Calculated properties

- Pt2CuIn (P4/mmm): r2SCAN atomic volume 15.4 Å³/atom
- B2 PtAl (Pm-3m), spin polarization neglected: r2SCAN atomic volume 14.4 Å³/atom
- Ac2Cu2O5 (Pmmm): r2SCAN density 9.00 g/cc, energy relative to competing phases -1 meV per atom, atomization energy per atom 5.57 eV per atom
- Er4Rh7Sn6 (Im-3m): PBE atomic volume 19.7 Å³/atom
- SrMgMn2Sn2 (P4/nmm): r2SCAN enthalpy of formation -0.31 eV per atom
- Sn2P2Se6 (R-3): HSE06+D3 atomic volume 25.8 Å³/atom [experiment: Sn2P2Se6 (P21/c): volume 25.25 Å³/atom (diffraction)]
- Pb2CuO2Cl2 (I4/mmm): r2SCAN+rVV10 magnetization M 0.00 μ_B/atom
- NbO2I (Pnma): r2SCAN+rVV10 density 5.42 g/cc, energy relative to competing phases -20 meV per atom, atomization energy per atom 5.71 eV per atom